DFT results

Q: What does PBEsol give for double perovskite Ba2NiOsO6 (remark: doubtful)?
A: The net spin moment is 0.38 μB per atom.
In the lab, Ba2NiOsO6 (P-3m1) shows a saturation moment per atom of 0.071 μB (powder, 5 K, SQUID isothermal magnetization).

Task: estimate the PBEsol+SOC result for LaCoSi [P4/nmm].
Answer: net spin moment 0.10 μB per atom

Q: What does HSE06 give for Rb2AgHoF6 (rubidium silver holmium fluoride) [I4/m, #87] (lattice fixed to that of Rb2NaHoF6)?
A: The net spin moment is 0.40 μB per atom.

Task: estimate the r²SCAN+rVV10 result for FePt3 [I4/mmm] (+0.75% biaxial strain in the (001) plane).
Answer: net spin moment 1.07 μB per atom
When unstrained FePt3 (disordered fcc, Fm-3m) is measured, the saturation moment per atom is 1 μB (disordered by cold working, low temperature).

Task: estimate the LDA result for Ti3CrCN [Amm2, #38] (spiral magnetic structure, 120° turn angle).
Answer: net spin moment 0.00 μB per atom

Q: What does r²SCAN-L give for intermetallic Ru6CoCu [Pm-3, #200] (remark: doubtful)?
A: The net spin moment is 0.22 μB per atom.

Q: What does PBEsol give for ZrMn2Pd9 [P4/mmm] (+2.4% uniaxial strain along [100])?
A: The net spin moment is 0.70 μB per atom.

Task: estimate the PBEsol+SOC result for Li4RuO4 (lithium ruthenium oxide) [I4/m, #87].
Answer: net spin moment 0.32 μB per atom

Q: What does HSE06 give for Cr4MoN3 (chromium molybdenum nitride) [P63/mmc, #194]?
A: The net spin moment is 0.06 μB per atom.

Q: What does LDA give for CsVSe2 (cesium vanadium selenide) [C2/c, #15] (↑↓↑↓ spin stacking of (110) planes)?
A: The net spin moment is 0.00 μB per atom.

Task: estimate the MS-B86bl result for intermetallic Fe5Co2Sn [I4/mmm, #139].
Answer: net spin moment 2.14 μB per atom

Task: estimate the LDA (VWN) result for intermetallic FeRhPd2 [P4/mmm, #123] (up-up-down spin configuration).
Answer: net spin moment 0.34 μB per atom

Task: estimate the PBEsol+SOC result for ErPtO2 (erbium platinum oxide) [R-3m, #166] (lattice fixed to that of ErNiO2).
Answer: net spin moment 0.75 μB per atom

Q: What does HSE06 give for VS2 (vanadium sulfide) [Pa-3, #205] (parallel spins)?
A: The net spin moment is 1.00 μB per atom.

Q: What does PBEsol give for PbCuTiH6 (lead copper titanium hydride) [F-43m, #216]?
A: The net spin moment is 0.07 μB per atom.

Q: What does HSE06 give for MoRuIrO6 [P3m1]?
A: The net spin moment is 0.20 μB per atom.

Q: What does GAM give for fergusonite-type EuTaO4?
A: The net spin moment is 1.00 μB per atom.

Task: estimate the r2SCAN result for FePt4Zn [P4/mmm] (-1.5% biaxial strain in the (001) plane).
Answer: net spin moment 0.65 μB per atom

Task: estimate the r2SCAN result for Rb2MnI6 (rubidium manganese iodide) [Fm-3m, #225].
Answer: net spin moment 0.34 μB per atom

Q: What does r2SCAN give for D019 Fe3Ga?
A: The net spin moment is 1.79 μB per atom.

Task: estimate the HSE06 result for Ni10HgAu [C2/m] (remark: doubtful: the cells may be in different spin or electronic states, so their differences needn't come from the stated change).
Answer: net spin moment 0.72 μB per atom

Q: What does PBE+U give for intermetallic Li4Eu4GaSn3 [P63mc, #186]?
A: The net spin moment is 2.48 μB per atom.

Task: estimate the PBEsol result for intermetallic MnRh2Pt6 [C2/m, #12] (lattice fixed to that of MnRh2Ni6).
Answer: net spin moment 0.24 μB per atom

Task: estimate the LDA result for intermetallic NiAl2 [Fm-3m, #225] (lattice fixed to that of PdAl2).
Answer: net spin moment 0.00 μB per atom